PW91 run on epsilon-Ag₃Sn (Pmmn) finished: density of states within about 0.2 eV of the Fermi level = 0.290 states/eV per atom
PBEsol run on GeSi3O8 (C2), -0.8% uniaxial strain along [100] finished: computed band gap = 4.61 eV
LDA run on beta-TaNO (remark: doubtful: it includes the strain energy of another functional's geometry) finished: formation energy = -2.51 eV per atom
optB88-vdW run on GaAlAsSb (P3m1), +1% biaxial strain in the (0001) plane finished: volume = 27.4 Å³ per atom
PET-OMat-S (machine-learned potential) run on PbCdSeTe (P3m1) finished: volume = 38.8 Å³ per atom
r2SCAN run on RbK2Mn2F7 (I4/mmm), +1% biaxial strain in the (001) plane (remark: not the ground state) finished: magnetic moment = 0.83 μB per atom
HSE06 run on W₃S₅Se, atomically thin sheet (remark: doubtful) finished: ionization energy = 5.83 eV
PBEsol run on body-centered cubic columbium finished: bulk modulus = 180 GPa; vs experiment: bulk modulus 170 GPa (bcc)
PBEsol run on elemental selenium (Pmc2₁), at 4 GPa finished: volume = 20.7 Å³ per atom; vs experiment: Se (P21/c) at ambient pressure: volume 29.81 Å³/atom (299 K, diffraction)
PET-OMAD-S (machine-learned potential) run on YGaSn (P-62m) finished: lowest optical phonon at the zone centre (negative if imaginary) = 43.25 cm⁻¹
PBE run on TiSi₃O₈ (P3m1), on the lattice of GeSi3O8 finished: computed smallest direct gap = 4.588 eV
MACE-MPA-0 (machine-learned potential) run on ordered Ta₀.₅Nb₀.₅N (Imm2), +3% uniaxial strain along [001] finished: energy relative to the unstrained cell = 15.38 meV/atom, uniaxial stress, positive in tension = 14.94 GPa
PBE run on ordered Zr₀.₇₅Ti₀.₂₅O₂ (C222), -0.75% biaxial strain in the (100) plane (remark: doubtful: it includes the strain energy of another functional's geometry) finished: energy relative to the unstrained cell = 2.443 meV/atom
GW (G0W0 from PBE) run on ordered Hf₀.₅Ti₀.₅O₂ (I4̄m2), +1% uniaxial strain along [001] finished: computed smallest direct gap = 4.305 eV
LDA run on CsRbPdBr₅Cl (Imm2) (remark: doubtful: it includes the strain energy of another functional's geometry) finished: formation energy = -1.31 eV per atom
AM05 run on Mg2HfGeO6 (R3) finished: electron effective mass = 0.49 electron masses
PET-OMAD-S (machine-learned potential) run on lead tin tetrafluoride (C222₁), +2% biaxial strain in the (010) plane, other dimensions held finished: energy relative to the unstrained cell = 3.531 meV/atom, mean in-plane stress, positive in tension = 1.530 GPa
PBEsol run on MnZnTe₂ (R3̄m), +1.6% uniaxial strain along [0001] finished: magnetic moment = 0.93 μB per atom
PBE+D4 run on ordered GaAs₀.₅Sb₀.₅ (P4̄m2), at 0.5 GPa finished: volume = 25.6 Å³ per atom
MACE-MPA-0 (machine-learned potential) run on Y₂GeSiO₇ (Cm) (remark: without LO-TO splitting) finished: highest zone-center phonon = 957 cm⁻¹
PBEsol run on zincblende aluminum monophosphide, +1.6% biaxial strain in the (110) plane finished: volume = 20.9 Å³ per atom
PET-OMat-S+D3(BJ) (machine-learned potential) run on ScSbSTe₂ (R3m) finished: elastic constant C44 = 26.82 GPa, Poisson's ratio (Hill average) = 0.244
r2SCAN run on TiNb₃Li₄ (Im3̄m), -3% biaxial strain in the (111) plane finished: volume = 14.8 Å³ per atom
PBE run on AlNi (R-3m) finished: volume = 12.6 Å³ per atom; vs experiment: AlNi (Pm-3m): volume 11.96 Å³/atom (diffraction)
MEAM (force field) run on CoCu₃ (R3̄m), -1.5% biaxial strain in the (11-20) plane finished: volume = 11.5 Å³ per atom
PBE run on NaLi2Bi3S6 (C2/m) (remark: doubtful) finished: hole mass (harmonic mean over directions) = 1.412 m_e
PET-OMAD-S (machine-learned potential) run on SnGe₂Si₃N₈ (Pm) finished: lowest optical phonon at the zone centre (negative if imaginary) = 98.21 cm⁻¹
SevenNet-l3i5 (machine-learned potential) run on CsLaCl₄ (R3̄m) (remark: without LO-TO splitting) finished: highest zone-center phonon = 221 cm⁻¹
PBEsol run on hafnium(IV) oxide (Pca2₁) finished: electron effective mass = 1.83 electron masses
PBE run on ordered In₀.₂₅Ga₀.₇₅As (Cm) finished: volume = 25.3 Å³ per atom
PBEsol run on PtCu (Cmmm) finished: mean Fermi velocity = 7.148 10⁵ m/s
PBEsol run on CdInGaO₄ (R3m) finished: density = 6.692 g/cm³, mean distance to the nearest neighbour = 2.040 Å, lattice constant a = 3.383 Å, lattice constant c = 27.11 Å, mean distance from the Ga site to its 5 nearest neighbours = 1.951 Å